First-principles data

Compound	Space group	System	Functional	Theoretical band gap Eg [eV]	expt.
W2Mo2S3Te5	Pm	-3.6% biaxial strain in the (001) plane	PBE0@PBE	1.18	-
elpasolite Cs2KInF6	-	shear strain of +3% between the [110] and [001] directions	HSE06@PBE	7.60	-
L10 CoPt	P4/mmm	-	revPBE	0.00	CoPt (phase not stated): band gap 0 eV (metallic, no gap)
LaAgSn2O6	No. 123	at p = 8 GPa	DFT (r2SCAN)	2.15	-
PbAs2O6	No. 162	at p = 5 GPa	hybrid DFT (HSE06)	3.67	-
ordered In0.5Ga0.5Se0.5Te0.5	No. 160	+3% biaxial strain in (0001), no Poisson relaxation	PBE+D3(BJ)	0.15	-
tetragonal perovskite barium titanate	-	-0.5% isotropic strain within the (100) plane	DFT (r2SCAN)	2.23	BaTiO3 (P4mm): band gap 3.3 eV (n-type)
Pd2CoNiGe2Si2	No. 6	-	LAK	0.00	-
InBN2	R3m	-	TPSS	0.65	-
In6PAs5	No. 8	-	hybrid DFT (HSE06)	0.51	-
BiSbSTe2	-	2D form	HSEsol	1.21	-
Ta2TiIrO8	No. 44	-	DFT (PBE)	0.00	-
SnGeSe2	Pm	+2.4% shear strain between [001] and [010]	DFT-LDA	0.00	-
titanium dioxide (TiO2)	No. 122	at the lattice parameters of SnO2	r2SCAN+D3(BJ)-ATM	4.04	unstrained TiO2 (phase not stated): band gap 3.05 eV (above 800 K)
Mg3ZnO4	Pm-3m	+2.4% uniaxial strain along [111]	GW (G0W0 from PBE)	4.32	-
ordered Ga0.6Al0.4N	No. 160	+0.75% isotropic strain within the (0001) plane	DFT (PBEsol)	2.26	Ga0.6Al0.4N (alloy, wurtzite, P63mc): band gap 4.22 eV (film, 295 K, optical transmission)
PbFCl-type calcium hydride bromide	-	+2% isotropic strain within the (001) plane	hybrid DFT (HSE06)	4.88	-
Mg4SnSiO8	F-43m	+3% biaxial strain in the (001) plane	PBE0@PBE	5.21	-
Ni4Al2BiSb	No. 6	uniaxial strain ε = -1% along [001]	AM05	0.00	-
MgHfSi2O7	C2	+3% uniaxial strain along [010]	HSE06@PBE	6.47	-
monoclinic HfO2	P21/c	-1.5% biaxial strain in the (100) plane, other dimensions held	PBE0	6.32	unstrained HfO2 (monoclinic, P21/c): band gap 5.8 eV
TiVGe2Si2	C2	+2.4% shear strain between [010] and [100]	DFT (PBEsol)	0.00	-
LaOBiS2	-	2D form, biaxially strained in plane by +1.6%	HSE06@PBE	1.35	-
Al2GaP3	No. 9	-	rev-vdW-DF2	1.63	-
yttrium orthoaluminate (YAlO3)	No. 140	-	HSE06@PBE	5.54	-
MgScGaC2	No. 115	-	GW (G0W0 from PBE)	0.89	-
Pb2SnTiO6	No. 160	-	HSEsol	4.07	-
RbAuSe	No. 63	+2.4% isotropic strain within the (100) plane	GW (G0W0 from PBEsol)	2.90	-
La2MoSbSe2	No. 115	at p = 2 GPa	DFT-LDA	0.00	-
CoNi3Ge2Si2	No. 6	+1.5% isotropic strain within the (001) plane	rev-vdW-DF2	0.00	-
argutite (germanium dioxide)	-	-	DFT (r2SCAN)	2.40	band gap 4.68 eV (rutile)
SnBiSbTe4	No. 160	-	rVV10	0.23	-